First-principles data

According to PBE0, BaSr7Ac8Ga8Ti8O48 (F-43m, no. 216) has a formation energy of -3.06 eV/atom.
At the r²SCAN+rVV10 level, TlYS4 (I4/mcm, no. 140) shows a volume of 23.1 Å³/atom.
When LiInO2 (I41/amd) is measured, the optical gap is 4.0 eV (from a Tauc plot, at an unstated temperature, by diffuse reflectance, on a powder). According to hybrid DFT (HSE06), LiInO2 (Pna2_1, no. 33) has a calculated band gap of 3.19 eV.
At the DFT (r2SCAN) level, MgNiO2 (R-3m, no. 166) shows a volume of 9.2 Å³/atom.
According to at 0 K, r²SCAN, Zn2HfTiN4 (Pc, no. 7) has a largest clamped Pockels coefficient r of 2.98 pm/V, a largest clamped n³r over the permittivity along the field of 3.67 pm/V and a clamped n³r in the best direction of 53.3 pm/V.
At the a learned potential, harmonic, on a structure that the potential relaxed and DFT didn't level, NaSrAsO4 (P31c) shows a lowest optical phonon at Γ (negative if imaginary) by a learned potential of 26 cm⁻¹, a highest phonon at Γ without the LO shift by a learned potential of 899 cm⁻¹, a lowest phonon among the waves that double the cell (negative if imaginary) by a learned potential of 13 cm⁻¹, a most imaginary phonon (negative, or 0 if there is none) by a learned potential of 0 cm⁻¹, a top of the phonon spectrum by a learned potential of 915 cm⁻¹ and a mean phonon frequency by a learned potential of 353 cm⁻¹.
At the hybrid DFT (HSE06) level, Mg2Mn(CN2)3 (C2/m, no. 12) shows a calculated least direct gap of 4.28 eV.
According to DFT (r2SCAN), La2NbRh3Be12 (P6/mmm, no. 191) has a volume of 12.2 Å³/atom.
At the Boltzmann equation in r²SCAN level, BeGeP2 (Pmma, no. 51) shows a share of the lattice thermal conductivity that is tunnelling between modes at 300 K by the Boltzmann equation in r2SCAN of 0.12 % and a mean width of the phonons, as a share of their frequency, at 300 K by the Boltzmann equation in r2SCAN of 0.33 %.
Experimentally, SnO (P4/nmm) has a density of 6.45 g/cm³ (given as specific gravity) and a cohesive energy of 837.1 kJ/mol, or 4.338 eV per atom (standard enthalpy of atomisation at 298 K). At the r²SCAN+rVV10 level, SnO (P31c, no. 159) shows a density of 5.92 g/cm³, an energy above competing phases of 129 meV/atom and a cohesive energy of 4.49 eV/atom.
At the DFT-PBEsol level, MgIn (P4/mmm, no. 123) shows a shear modulus of 17 GPa and a Young's modulus of 44 GPa.
At the DFT (r2SCAN) level, MnCoSi4 (I41/acd) shows a volume of 12.4 Å³/atom.
At the hybrid DFT (HSE06) level, RbLaCu4O8 (Pban, no. 50) shows a volume of 14.9 Å³/atom.
According to r²SCAN+rVV10, InGe2O6 (P-31m, no. 162) has a calculated least direct gap of 0.35 eV.
At the AMSET without the carriers' screening of phonons (r²SCAN's bands fitted to HSE06's, with spin-orbit coupling) level, MgTe (P6_3/mmc, no. 194) (temperature: 900, bands: hse06, carriers: electrons, doping: 19) shows a mobility of electrons at 900 K by AMSET of 28 cm²/(V s), a mobility of electrons at 900 K by AMSET along the second-best axis of 27 cm²/(V s), a share of polar phonons in the pure crystal's scattering of electrons at 900 K of 99 %, a rate at which polar phonons scatter electrons in the pure crystal at 900 K of 231.8 per ps, a mobility with 10¹⁹ electrons per cm³ at 900 K by AMSET of 27 cm²/(V s) and a conductivity with 10¹⁹ electrons per cm³ at 900 K by AMSET of 43 S/cm.
At the r²SCAN+U level, Cu4Mg3MoO8 (R-3m, no. 166) shows a bulk modulus of 127 GPa.